First-principles data

[DFT-PBEsol] orthorhombic MnNbGa2 (Pmn21) (remark: not the ground state): atomic volume = 14.5 Å³ per atom
[PET-OMat-S (machine-learned potential)] hexagonal TaNbCo3Ga (P-6m2), -2.4% uniaxial strain along [0001]: atomic volume = 13.2 Å³ per atom
[DFT-PBE] Ag (Fm-3m), +1.2% uniaxial strain along [110]: atomic volume = 17.9 Å³ per atom; vs measured: unstrained Ag (Fm-3m): volume = 16.87 Å³/atom (diffraction)
[DFT-PBE] In5AlN6 (Cm): atomic volume = 15.1 Å³ per atom
[DFT-PBEsol] trigonal ordered In0.5Ga0.5P (P3m1): atomic volume = 22.7 Å³ per atom
[DFT-PBEsol] monoclinic PbSi3C2Ge2 (Cm), +1% biaxial strain in the (001) plane: atomic volume = 18.1 Å³ per atom
[GFN1-xTB (tight binding)] orthorhombic ordered Mo0.75W0.25S2 (Imm2), +0.5% biaxial strain in the (010) plane (remark: doubtful: it relaxed to a cell whose proportions differ from the given one's by over 8%): atomic volume = 17.7 Å³ per atom
[DFT-PBE] C54 titanium disilicide, +2% uniaxial strain along [001]: atomic volume = 14.4 Å³ per atom; vs measured: unstrained TiSi2 (Fddd): volume = 14.14 Å³/atom (diffraction)
[DFT-PBEsol] Pb2HfTiO6 (I4mm): atomic volume = 13.1 Å³ per atom
[DFT-PBEsol] rhombohedral ordered Sc0.5In0.5N (R-3m), +1% biaxial strain in the (10-10) plane: atomic volume = 12.2 Å³ per atom
[DFT-PBEsol] GaAlP2 (P3m1): atomic volume = 20.3 Å³ per atom
[DFT-PBEsol] monoclinic MnVO2S2 (Pm), at 12 GPa: atomic volume = 11.6 Å³ per atom
[GFN1-xTB (tight binding)] orthorhombic InB7N8 (Cmm2), at 8 GPa: atomic volume = 8.6 Å³ per atom
[DFT-PBEsol] NiHgAl4 (R-3m): atomic volume = 17.4 Å³ per atom
[SevenNet-l3i5+D3(BJ) (machine-learned potential)] rhombohedral dibismuth tritelluride (R-3m): atomic volume = 33.6 Å³ per atom; vs measured: volume = 33.95 Å³/atom (diffraction)
[DFT-PBEsol] monoclinic GaAlO3 (Cm): atomic volume = 10.0 Å³ per atom
[DFT (LDA)] BaCaHf2O6 (Fm-3m): atomic volume = 13.6 Å³ per atom
[DFT-PBE] orthorhombic PtPd2 (Cmcm): atomic volume = 15.4 Å³ per atom
[PET-OMat-S (machine-learned potential)] orthorhombic In2B2AsSb3 (Pmm2) (remark: doubtful: it relaxed to a cell whose proportions differ from the given one's by over 8%): atomic volume = 24.9 Å³ per atom
[PET-OMat-S (machine-learned potential)] tetragonal KGdCr2O6 (P4/mmm): atomic volume = 11.4 Å³ per atom
[PET-OMat-S (machine-learned potential)] Zr2CSn MAX phase (P63/mmc): atomic volume = 18.2 Å³ per atom
[DFT-PBEsol] orthorhombic CaZrPd2Pb (Cmmm), at 2 GPa: atomic volume = 20.2 Å³ per atom
[PET-OMat-S (machine-learned potential)] tetragonal NbNiCo2 (P4/mmm): atomic volume = 12.2 Å³ per atom
[DFT-PBE] monoclinic HfO2 (P21/c), -3% biaxial strain in the (010) plane: atomic volume = 11.4 Å³ per atom; vs measured: unstrained HfO2 (P21/c): volume = 11.53 Å³/atom (diffraction)
[PET-OMat-S (machine-learned potential)] wurtzite carborundum, +0.75% biaxial strain in the (0001) plane: atomic volume = 10.6 Å³ per atom; vs measured: unstrained SiC (P63mc): volume = 10.34 Å³/atom (diffraction)
[DFT (r2SCAN)] rock-salt titanium(IV) carbide (Fm-3m): atomic volume = 10.2 Å³ per atom; vs measured: volume = 10.13 Å³/atom (diffraction)
[GFN1-xTB (tight binding)] tetragonal GaAl2P3 (I-4m2): atomic volume = 21.8 Å³ per atom
[PET-OMat-S (machine-learned potential)] Nb4AlC3 (P63/mmc), -1.5% uniaxial strain along [1-100]: atomic volume = 13.1 Å³ per atom
[DFT-PBEsol] LiNbO2 (P63/mmc), -2.4% uniaxial strain along [0001]: atomic volume = 9.2 Å³ per atom; vs measured: unstrained LiNbO2 (P63/mmc): volume = 9.66 Å³/atom (diffraction)
[PET-OMAD-S (machine-learned potential)] rhombohedral SnGeCS (R3m), at 4 GPa: atomic volume = 17.8 Å³ per atom
[PBE+D3(BJ)] Al4TeSeS2 (P3m1), +2% uniaxial strain along [11-20]: atomic volume = 24.5 Å³ per atom
[PBE+D3(BJ)] monoclinic W2Sn2S7Se (Pm): atomic volume = 20.7 Å³ per atom